{"compound": "Cs₄BSe₂I₃", "space_group": "#12", "method": "DFT-HSE06", "calculated least direct gap [eV]": 4.37}
{"compound": "CeBiSe2F2", "space_group": "R-3m", "method": "r2SCAN+rVV10", "formation energy [eV/atom]": -2.42}
{"compound": "Ruddlesden-Popper Sr3Cr2O7", "space_group": "I4/mmm", "method": "r2SCAN+U", "largest atomic moment [μB]": 1.65, "magnetisation [T]": 0.00, "lead of parallel spins over the best other order [meV per magnetic atom]": -37}
{"compound": "perovskite RbMnF₃", "method": "r2SCAN+U", "calculated least direct gap [eV]": 4.53}
{"compound": "K3TlO3", "space_group": "C2/m", "method": "DFT-PBE", "magnetic moment [μB/atom]": 0.00}
{"compound": "BaPbF₆", "space_group": "#166", "method": "DFT-PBE", "formation energy [eV/atom]": -2.69}
{"compound": "TlAs₄O₆F", "space_group": "#1", "method": "rev-vdW-DF2", "calculated band gap [eV]": 2.78}
{"compound": "SrLuCuS3", "space_group": "Cmcm", "method": "HSEsol", "calculated band gap [eV]": 2.15}
{"compound": "elpasolite K₂NaInF₆", "method": "an optimally tuned hybrid (PBE-based, with a spin-orbit correction)", "calculated excess of the least direct gap over the band gap, by the optimally tuned hybrid [eV]": 0.00}
{"compound": "Mn₃Au₁₁", "space_group": "#12", "method": "DFT-r2SCAN", "magnetic moment [μB/atom]": 0.00}
{"compound": "La₂Ag₂Zn", "space_group": "#127", "method": "DFT-r2SCAN", "magnetic moment [μB/atom]": 0.00}
{"compound": "Ca₂ScInSe₄", "space_group": "#65", "method": "r2SCAN+rVV10", "volume [Å³/atom]": 25.6}
{"compound": "LiLa5S8", "space_group": "I-4", "method": "DFT-r2SCAN", "density [g/cm³]": 4.79, "energy above competing phases [meV/atom]": 17, "cohesive energy [eV/atom]": 5.60}
{"compound": "TlBiO₂", "space_group": "#82", "method": "DFT-HSE06", "calculated least direct gap [eV]": 2.84}
{"compound": "C₄H₂S₄", "space_group": "#1", "method": "r2SCAN+D4", "formation energy [eV/atom]": 0.21}
{"compound": "BaSn₂", "space_group": "#186", "method": "the learned potential PET-MAD, at its own relaxed structure and not DFT's", "volume in a learned potential, at its own relaxed structure [Å³ per atom]": 37.09, "formation energy in a learned potential, at its own relaxed structures [eV per atom]": -0.565, "energy above rivals in a learned potential, at its own relaxed structures [meV per atom]": 149, "measured": "BaSn2 (P-3m1): volume 34.65 Å³/atom (293 K, diffraction)"}